TmRhIn (P-62m): theory against experiment

Volume
- calculated, GGA-PBE: 20.91 Å³/atom
- calculated, r²SCAN: 20.4 Å³/atom
- expt.: 20.44 Å³/atom (diffraction)